Simulation summary

Compound & Symmetry & Case & Functional & Remark & Result & expt. \\
\hline
rhombohedral Al$_{6}$Zn$_{2}$Sc$_{3}$Hf & R3m & - & PET-OMAD-S (machine-learned potential) & - & ΔH$_{f}$ -0.46 eV per atom & - \\
columbite-type tin(IV) oxide & - & lithium atom occupying a tin lattice site, substituted fraction x = 1/16 & r2SCAN+rVV10 & doubtful: it includes the strain energy of another functional's geometry & energy of substitution 6.86 eV & - \\
V2CoPd & P4/mmm & Ag substituting for Pd, 1 in 8 & HISS & - & near-Fermi-level density of states (DOS, window half-width ≈ 0.4 eV) 0.607 states/eV per atom & - \\
orthorhombic Co$_{2}$RhRb$_{2}$S$_{4}$ & Fmmm & - & PET-OMat-S (machine-learned potential) & - & min. optical phonon freq. at Γ (imag. as negative) 61.59 cm⁻¹ & - \\
trigonal IrHf$_{6}$Sb$_{2}$ & P31m & neutral hafnium vacancy (14-fold site), 27-atom cell, μ$_{i}$ = μ$_{i}$(pure element) & r2SCAN & - & ΔE$_{f}$ 2.79 eV & - \\
hexagonal SnHgYb(11$\bar{2}$0) surface & P6$_{3}$mc & thickness t = 4.8 Å & r2SCAN & doubtful: the cells may differ in a second way, such as a distortion that only some of them made, so their differences needn't come from the stated change & near-Fermi-level density of states (DOS, window half-width ≈ 0.2 eV) 0.579 states/eV per atom & - \\
Mg5ZnO6 & P-4m2 & (110) surface, 11.9 Å film & HSEsol & - & electron affinity (EA) 2.69 eV & - \\
tetragonal AlAgAu$_{2}$(110) surface & P4/mmm & thickness t = 4.4 Å & r2SCAN & - & average distance from each atom to its closest neighbor 2.706 Å; film thickness (nucleus to nucleus) 2.322 Å; smallest interatomic separation 2.651 Å & - \\
tetragonal InRh$_{4}$NbMg$_{2}$ & P4/mmm & gallium atom occupying an indium lattice site, substituted fraction x = 1/4 & HSE06 & - & near-Fermi-level density of states (DOS, window half-width ≈ 0.4 eV) 0.217 states/eV per atom & - \\
tetragonal Au$_{2}$TaZr$_{2}$ & I4/mmm & - & HSE06 & - & near-Fermi-level density of states (DOS, window half-width ≈ 0.4 eV) 0.718 states/eV per atom & - \\
tetragonal cesium tribromocuprate(II) (CsCuBr$_{3}$) & I4/mmm & (100)-oriented surface, thickness t = 3.7 Å & HSE06 & - & electron affinity (EA) 5.69 eV & - \\
orthorhombic PdRbCsSe$_{2}$ & Imm2 & neutral rubidium vacancy, 35-atom cell, μ$_{i}$ = μ$_{i}$(pure element) & r2SCAN & - & ΔE$_{f}$ 2.42 eV & - \\
trigonal Ga$_{6}$Ta$_{10}$C & P$\bar{3}$1m & lead atom occupying a gallium lattice site, substituted fraction x = 1/12 & PBEsol & - & near-Fermi-level density of states (DOS, window half-width ≈ 0.4 eV) 0.436 states/eV per atom & - \\
triclinic In$_{4}$Ba$_{9}$N & P$\bar{1}$ & neutral indium vacancy, calculated in a cell of 28 atoms & r2SCAN & - & avg. 1NN radial relaxation around the defect (+ outward, − inward) 0.089 Å; largest atomic shift in the host crystal 0.237 Å & - \\
monoclinic GaSr$_{2}$SbP & P2$_{1}$/m & - & MACE-MPA-0 (machine-learned potential) & - & G$_{Hill}$ 16.84 GPa; E$_{Hill}$ 42.98 GPa; Poisson's ratio (Voigt–Reuss–Hill average) 0.276; aggregate compressional wave velocity V$_{P}$ 3.544 km s⁻¹; transverse acoustic velocity v$_{T}$ in polycrystalline form 1.971 km s⁻¹; Debye temperature (elastic) 209.2 K & - \\
HgSbTeI & Cm & In substituting for Hg, 1 in 6 & PET-OMAD-S (machine-learned potential) & - & energy of substitution -0.02 eV & - \\
L10 HgPt(110) surface & - & thickness t = 4.2 Å & r2SCAN & doubtful & near-Fermi-level density of states (DOS, window half-width ≈ 0.2 eV) 0.457 states/eV per atom & - \\
rhombohedral ordered Cs$_{0.25}$Rb$_{0.75}$Au(10$\bar{1}$0) surface & R$\bar{3}$m & thickness t = 8.3 Å & r2SCAN & - & electron affinity (EA) 2.19 eV & - \\
orthorhombic copper(I) gallium oxide (CuGaO$_{2}$) & Pna2$_{1}$ & aluminum atom occupying a gallium lattice site, 25% Al substitution & HSEsol & doubtful: the cells may differ in a second way, such as a distortion that only some of them made, so their differences needn't come from the stated change & calculated widest gap in the density of states around E$_{F}$ 1.181 eV; calculated electronic gap between occupied and empty levels 1.181 eV & CuGaO2 (Pna21): optical gap = 1.47 eV (at an unstated temperature, by diffuse reflectance, on a powder) \\
monoclinic Ga$_{3}$In$_{2}$P$_{4}$Sb & Cm & selenium atom occupying a phosphorus lattice site (site 4 of 4), substituted fraction x = 1/12 & r2SCAN & - & energy of substitution 0.34 eV & - \\
tetragonal Pd$_{4}$YP$_{2}$ & P4$_{2}$/mnm & neutral antisite palladium on the phosphorus sublattice, calculated in a cell of 28 atoms & r2SCAN & - & near-Fermi-level density of states (DOS, window half-width ≈ 0.4 eV) 0.546 states/eV per atom & - \\
cubic ZnSrBaSeO$_{6}$ & F$\bar{4}$3m & - & HSEsol & - & effective mass of electrons 0.24 m_0 & - \\
Ga4Se3S & Pmc21 & As substituting for Se (site 3 of 3), 1 in 12 & HSE06+D3(BJ) & doubtful: it includes the strain energy of another functional's geometry & energy of substitution 2.03 eV & - \\
monoclinic AgPd$_{3}$Fe & C2/m & - & PET-OMat-S (machine-learned potential) & - & Debye temperature (elastic) 267.6 K & - \\